Pt10GaSn [P-1] by PBEsol -> density of states within about 0.4 eV of the Fermi level 0.844 states/eV per atom, shear modulus (Hill average) 53.34 GPa, Young's modulus (Hill average) 149.5 GPa, highest zone-centre vibration of the computed cell 190.8 cm⁻¹, energy of mixing from Pt5Sn and Pt5Ga in the C2/m structure 4.149 meV/atom, Poisson's ratio (Hill average) 0.401
orpiment (As2S3) by LDA (remark: doubtful: it relaxed to a cell whose proportions differ from the given one's by over 8%) -> lowest optical phonon at the zone centre (negative if imaginary) 31.09 cm⁻¹
Mo4GaGeC2 [P-6m2] by r²SCAN -> formation energy -0.1 eV per atom
Ta2Hf2MoP5 [P-6m2], on the lattice of Ta2Nb2MoP5 by r²SCAN -> phonon-limited resistivity at 300 K 83 μΩ cm
InAl3Te4 [P63mc] by rVV10 -> electron effective mass 0.33 electron masses
PdNi2ZnCd2 [I4mm] by SevenNet-0 (machine-learned potential) -> transverse speed of sound in a polycrystal 1.528 km/s, elastic Debye temperature 209.3 K
PtPdAgZn [Pmmm] by PET-OMAD-S (machine-learned potential) (remark: without LO-TO splitting) -> highest zone-center phonon 220 cm⁻¹
CdGeN2 [I-42d] by r²SCAN -> density 6.734 g/cm³, mean distance to the nearest neighbour 1.968 Å, lattice constant a 4.933 Å, lattice constant c 8.638 Å, mean distance from the Cd site to its 4 nearest neighbours 2.273 Å
Cd3MgSTe3 [R3m] by PET-OMAD-S (machine-learned potential) (remark: without LO-TO splitting) -> highest zone-center phonon 278 cm⁻¹
ilmenite-type ZnSnO3 [R-3], +3.6% uniaxial strain along [0001] by HSE06 -> computed band gap 3.3 eV; vs lab value: unstrained ZnSnO3 (R-3): band gap 3.7 eV (powder, optical absorption)
Ti2Ge2O7 [C2/m] by MACE-MPA-0 (machine-learned potential) (remark: doubtful: it relaxed to a cell whose proportions differ from the given one's by over 8%) -> shear modulus (Hill average) 40.46 GPa, Young's modulus (Hill average) 111.2 GPa, Poisson's ratio (Hill average) 0.374, longitudinal speed of sound in a polycrystal 6.780 km/s, transverse speed of sound in a polycrystal 3.043 km/s, elastic Debye temperature 443.9 K
Sc2AsPSe6Te2 [P1] by PBEsol -> density 4.744 g/cm³, mean distance to the nearest neighbour 2.398 Å, lattice constant a 5.561 Å, lattice constant b 5.900 Å, lattice constant c 9.891 Å, mean distance from the Sc site to its 4 nearest neighbours 2.707 Å